Calculated properties

GGA-PBE predicts that orthorhombic CoGe2Ni (Pmn2_1) has a calculated VBM–CBM gap of 0.0 eV. When Bi2Te3 (rhombohedral tetradymite, R-3m) is measured, the band gap is 0.14 eV (film, 10 layers, 300 K, ARPES). GGA-PBE gives an ultrathin sheet of rhombohedral bismuth telluride (R-3m) (layer count 2) a calculated VBM–CBM gap of 0.6 eV. Experiment gives InSb0.5As0.5 (alloy, zinc blende, F-43m) a band gap of 0.11 eV (film, 5 K, magneto-infrared transmission). PW91 predicts that tetragonal ordered InSb0.5As0.5 (P-4m2) has a calculated VBM–CBM gap of 0.0 eV. In experiments on bulk NaI (Fm-3m), the optical gap is 5.6 eV (lowest absorption peak). HSE predicts that the (0 0 1) face of rock-salt sodium iodide (thickness t = 12.8 Å) has a calculated VBM–CBM gap of 4.8 eV. DFT-LDA predicts that monoclinic AgCrSeTe (Cm) has a calculated VBM–CBM gap of 0.0 eV. When bulk ZnSnO3 (R-3) is measured, the band gap is 3.7 eV (powder, optical absorption). PBE+D3 gives the (0001) face of ilmenite-type zinc metastannate (thickness t = 4.7 Å) a calculated VBM–CBM gap of 2.8 eV. WC gives the (110) surface of Fe2PtNi (Pmmm) (4.2 Å film) a calculated VBM–CBM gap of 0.0 eV. GGA-PBE predicts that the (11-20) surface of AlBNP (P3m1) (9.5 Å film) has a calculated VBM–CBM gap of 1.6 eV. GGA-PBE predicts that monoclinic BiSb2ScSe3Te3 (Pm) has a calculated VBM–CBM gap of 0.8 eV. HSE03 predicts that the (11-20) face of trigonal BeS3SeZn3 (P3m1) (thickness t = 3.7 Å) has a calculated VBM–CBM gap of 4.3 eV. Experimentally, W0.5Mo0.5SSe (alloy, P63/mmc) has an optical gap of 1.74 eV (nanostructure, UV-Vis absorbance). HSE06@PBE gives an ultrathin sheet of monoclinic ordered W0.5Mo0.5SSe (Cm) (layer count 2) a calculated VBM–CBM gap of 1.8 eV. Experiment gives bulk InP (sphalerite, F-43m) a band gap of 1.35 eV (at Γ). GGA-PBE gives the (1 1 0) face of cubic indium phosphide (F-43m) (thickness t = 12.5 Å) a calculated VBM–CBM gap of 1.3 eV. GGA-PBEsol predicts that the (11-20) face of trigonal ordered Mg0.5Hg0.5O (P3m1) (thickness t = 6.7 Å) has a calculated VBM–CBM gap of 1.6 eV. PBE+D3(BJ) gives the (100) surface of BaCdSbF (P4/nmm) (4.6 Å film) a calculated VBM–CBM gap of 0.7 eV. HSE06@PBE gives the (11-20) face of rhombohedral BiSeTeTl (R3m) (thickness t = 8.7 Å) a calculated VBM–CBM gap of 1.3 eV. B3LYP gives monoclinic ordered Al0.6Ga0.4P0.6As0.4 (Cm) a calculated VBM–CBM gap of 2.8 eV. DFT-LDA gives monoclinic ordered Sc0.5Al0.5N (Cm) a calculated VBM–CBM gap of 2.9 eV. When ScN (Fm-3m) is measured, the band gap is 0.9 eV. revTPSS predicts that zinc-blende scandium nitride has a calculated VBM–CBM gap of 2.4 eV. Experiment gives bulk Sc (phase not stated) a band gap of 0 eV (metallic, no gap). DFT-LDA predicts that the (1 1 1) face of cubic scandium (Fm-3m) (thickness t = 5.4 Å) has a calculated VBM–CBM gap of 0.0 eV. WC predicts that the (110) surface of InGa2P3 (Cmc21) (11.6 Å film) has a calculated VBM–CBM gap of 1.5 eV. PW91 predicts that the (1 1 0) face of tetragonal AgCoCu (I4mm) (thickness t = 7.4 Å) has a calculated VBM–CBM gap of 0.0 eV. RPBE predicts that InAl3As2Sb2 (Pm) has a calculated VBM–CBM gap of 0.7 eV. r²SCAN predicts that a (001) film of NiS (about 14 Å thick, with Te for the outermost S) has a calculated VBM–CBM gap of 0.0 eV. GGA-PBE gives CoNiCuSn (P21/m) a calculated VBM–CBM gap of 0.0 eV.